Computed values

formula, symmetry, case, method, result, experiment
BeCdGe2As4, I-42m, "temperature: 300, mass of: Cd, mass: 24.3", "Boltzmann equation in the hybrid HSE06, with Cd's mass set to 24.3", "off-diagonal share of the phonon thermal conductivity at 300 K in an HSE06 BTE calculation with the mass of one atomic species changed 0.00 %; 4ph share of the total scattering rate of heat-carrying phonons at 300 K (HSE06 phonon BTE, mass substitution on one element) 9.0 %; 50% heat accumulation mean free path Λ50 at 300 K from the Boltzmann transport equation (HSE06, mass substitution on one element) 283.2 nm; κL along a at 300 K (HSE06 BTE, one element's mass changed) 29.18 W/m·K; lattice thermal conductivity along the b axis at 300 K from the Boltzmann transport equation in HSE06 with the atomic mass of one element changed 29.18 W/m·K; HSE06 phonon thermal conductivity in the c direction at 300 K from the Boltzmann transport equation with the mass of one atomic species changed 22.66 W/m·K", -
RbY(TeO3)2, Pnma, -, Boltzmann equation in r²SCAN, "fraction of the phonon thermal conductivity carried by interband tunneling at 300 K (r2SCAN BTE) 29.23 %; ratio of maximum to minimum directional lattice thermal conductivity at 300 K from the Boltzmann transport equation with the r2SCAN functional 2.51; κ_lat along the lowest-conductivity axis (T = 300 K, r²SCAN) 0.75 W/m·K; mean fractional phonon linewidth at T = 300 K from r²SCAN Boltzmann transport calculations 4.31 %; BTE-calculated mean phonon thermal conductivity κph at 300 K using the r²SCAN functional 1.17 W/m·K", -
PbRb2O3, "Cmc21, No. 36", -, AMSET (on r²SCAN's bands), electron drift mobility in the photodiode 18.7 cm² V⁻¹ s⁻¹; μp in the photodiode 0.3 cm² V⁻¹ s⁻¹, -
τ4-Al3FeSi2, "Pbcn, No. 60", -, DFT-r2SCAN, atomic volume 14.2 Å³ per atom, -
Zr8O3N2, "C2/m, No. 12", -, DFT-r2SCAN, electron–phonon coupling constant times mean square phonon energy in r2SCAN 287 meV²; ω_log (r2SCAN) 23.2 meV, -
D03 Co3Fe, -, -, "r²SCAN, from the optical spectrum", Drude plasma energy ħω_p 8.13 eV, -
Y4AsTe3, "Cmmm, No. 65", -, DFT-PBEsol, elastic shear modulus 36 GPa; Young's modulus (Y) 92 GPa, -
Li2C6N9H2Cl, "P1, No. 1", -, r²SCAN+rVV10, net magnetic moment μ 0.00 μ_B/atom, -
L12 Ni3Ge, "Pm-3m, No. 221", -, "r²SCAN, at 300 K with vibrations", V(300 K) from r2SCAN with phonon contributions 11.16 Å³ per atom, -
MnCr2S4, C2/m, -, "r²SCAN, at 300 K with vibrations", V(300 K) from r2SCAN with phonon contributions 17.63 Å³ per atom, MnCr2S4 (Fd-3m): volume 18.45 Å³/atom (diffraction)
pyrochlore Sn2La2O7, -, -, DD-r²SCANH with spin-orbit coupling, computed energy gap 5.46 eV, band gap 4.3 eV (pyrochlore)
NiAsO3, "P-31m, No. 162", -, "Meep, on r²SCAN+U with the gap of HSE06", extinction ratio of the wire-grid polarizer at 248 nm 17.1 dB; transmittance of the wire-grid polarizer at 248 nm 56 %, -
cubic perovskite TaKO3, -, -, DFT-HSE06, "HSE06 lattice thermal conductivity in the a direction at 300 K from the phonon BTE 6.39 W/m·K; HSE06 phonon thermal conductivity in the b direction at 300 K from Boltzmann transport theory 6.39 W/m·K; phonon thermal conductivity along c at 300 K from Boltzmann transport calculations with the HSE06 hybrid functional 6.39 W/m·K; Λ50 at 300 K (phonon BTE, HSE06) 3.3 nm; directionally averaged lattice thermal conductivity κL of the isotopically pure crystal at 300 K from the HSE06 phonon BTE 6.42 W/m·K; HSE06-BTE ratio of four-phonon to total scattering for heat-conducting modes at T = 300 K 32.5 %", "thermal conductivity 13.4 W/(m K) (300 K, 3-omega)"
In2MgN2, "R-3m, No. 166", -, DFT-r2SCAN, atomic volume 14.6 Å³ per atom, -
BiIn2Ca, "P4mm, No. 99", -, r²SCAN+rVV10, energy relative to competing phases 34 meV atom⁻¹; density of states at the Fermi level 0.32 per eV per atom, -
SnIrLa3, "Pnma, No. 62", -, DFT-r2SCAN, ΔEf -0.86 eV per atom, -